LDA gives villiaumite (NaF) (at 1.5 GPa) a calculated minimum vertical band gap of 6.136 eV. In the lab, NaF (NaCl structure, Fm-3m) at ambient pressure shows a band gap of 11.6 eV. B3LYP predicts that ordered Sc0.5Al0.5N [P4/mmm] has a calculated minimum vertical band gap of 2.288 eV. GW (G0W0 from PBE) gives Na2Te [Fm-3m] a calculated minimum vertical band gap of 3.558 eV. PBE0@PBE gives PbF2 [Fm-3m] a calculated minimum vertical band gap of 6.603 eV. Measurements on it find a band gap of 5.0 eV (cubic). HSE06 predicts that half-Heusler PtTiGe [F-43m] (at 12 GPa) has a calculated minimum vertical band gap of 2.801 eV. GW (G0W0 from PBE) predicts that zinc-blende ZnS [F-43m] (-1.5% biaxial strain in the (001) plane) has a calculated minimum vertical band gap of 3.397 eV. Experiment gives unstrained ZnS (zincblende, F-43m) a band gap of 3.7 eV (300 K). LDA predicts that LiZnPS4 [I-4] (at 4.5 GPa) has a calculated minimum vertical band gap of 2.755 eV. HSE06@PBE gives Tl2SiF6 [Fm-3m] a calculated minimum vertical band gap of 6.018 eV. LDA gives ordered Mg0.5Zn0.5O [P-6m2] (biaxial ε_∥ = -1%, (0001) plane) a calculated minimum vertical band gap of 2.101 eV. Experiment gives Mg0.5Zn0.5O (alloy, P63mc) a band gap of 4.5 eV (film). HSE06 predicts that rhombohedral BaTiO3 [R3m] (-3% uniaxial strain along [0001]) has a calculated minimum vertical band gap of 3.610 eV. In experiments on unstrained BaTiO3 (tetragonal, P4mm), the smallest direct gap is 3.13 eV (single crystal, 298 K, from k^2 extrapolation, optical absorption edge). PBEsol predicts that zinc-blende SiC ([110] axis strained uniaxially by +1.6%) has a calculated minimum vertical band gap of 4.307 eV. Experimentally, unstrained SiC (3C, F-43m) has a smallest direct gap of 6.0 eV (298 K). HSE06@PBE gives rock-salt SrS (biaxial ε_∥ = +0.75%, (001) plane) a calculated minimum vertical band gap of 4.004 eV. In the lab, unstrained SrS (NaCl type, Fm-3m) shows a smallest direct gap of 4.83 eV (single crystal, 2 K, direct gap at X point). HSE06 predicts that antifluorite Be2C (at 10 GPa) has a calculated minimum vertical band gap of 5.260 eV. HSE06@PBE predicts that WTe2 [R3m] has a calculated minimum vertical band gap of 1.495 eV. PBEsol predicts that GeO2 [I4_1/amd] has a calculated minimum vertical band gap of 2.905 eV. Measurements on GeO2 (rutile, P42/mnm) find a band gap of 4.68 eV. revPBE predicts that rock-salt BaSe [Fm-3m] (at 4 GPa) has a calculated minimum vertical band gap of 2.027 eV. Measurements on BaSe (NaCl type, Fm-3m) at ambient pressure find a smallest direct gap of 3.66 eV (single crystal, 2 K, direct gap at X point). HSE06@PBE predicts that BiLiCs2Cl6 [Fm-3m] has a calculated minimum vertical band gap of 4.892 eV. GLLB-SC predicts that Al2ScN3 [P3m1] has a calculated minimum vertical band gap of 5.521 eV. GW (G0W0 from PBE) gives ZB InP (-1.5% [111] uniaxial strain, lateral dimensions fixed) a calculated minimum vertical band gap of 1.324 eV. Experimentally, unstrained InP (F-43m) has a band gap of 1.34 eV (298 K). LDA (VWN) gives BN [P-6m2] (under biaxial strain of -3% in the (0001) plane, other dimensions fixed) a calculated minimum vertical band gap of 4.517 eV. Measurements on BN (hexagonal layered, P63/mmc) find a smallest direct gap of 6.36 eV (film, 300 K, photocurrent excitation spectroscopy). PBEsol gives ZnTe [F-43m] a calculated minimum vertical band gap of 1.236 eV. Measurements on it find a band gap of 2.26 eV (cubic, 300 K). PBE gives TiSiC2 [P-4m2] (under biaxial strain of -3% in the (110) plane, other dimensions fixed) a calculated minimum vertical band gap of 0.201 eV. PBEsol gives YGaN2 [P-4m2] (+1.5% biaxial strain in the (110) plane) a calculated minimum vertical band gap of 1.694 eV. HSE06 gives NaCl-type CaSe ([001] axis strained uniaxially by +1%) a calculated minimum vertical band gap of 4.000 eV. As measured, unstrained CaSe (NaCl structure, Fm-3m) has a smallest direct gap of 4.9 eV (2 K, at X). PBEsol predicts that BaS3 [P-421m] (-1% biaxial strain in the (110) plane) has a calculated minimum vertical band gap of 1.292 eV. Measurements on BaS3 (P-421m) find an optical gap of 2.6 eV (give or take 0.1, at room temperature, from a Tauc plot of transmittance, on a polycrystalline film). r2SCAN0 predicts that ordered Sn0.25Si0.75 [Fmm2] (biaxial ε_∥ = +0.5%, (001) plane) has a calculated minimum vertical band gap of 1.561 eV. PBE predicts that Al3NP2 [P3m1] has a calculated minimum vertical band gap of 0.178 eV. HSE06@PBE predicts that ordered Ga0.25Al0.75N [P-4m2] ([001] axis strained uniaxially by +2%) has a calculated minimum vertical band gap of 4.653 eV. Measurements on Ga0.25Al0.75N (alloy, wurtzite, P63mc) find a band gap of 5.25 eV (film, 300 K, deep-UV photoluminescence). mBJ predicts that BiRbS2 [R-3m] (constrained to the RbYS2 lattice) has a calculated minimum vertical band gap of 2.600 eV. rSCAN gives ordered In0.25Al0.75P [R3m] (constrained to the InAl3As4 lattice) a calculated minimum vertical band gap of 1.855 eV. HSE06@PBE gives zinc-blende AlAs (biaxial ε_∥ = -2.4%, (110) plane) a calculated minimum vertical band gap of 2.856 eV. Measurements on unstrained AlAs (F-43m) find a smallest direct gap of 3.1 eV (300 K, at Gamma). PBE0@PBE gives AlB2N3 [I-4m2] (biaxial ε_∥ = +1.6%, (001) plane) a calculated minimum vertical band gap of 5.546 eV.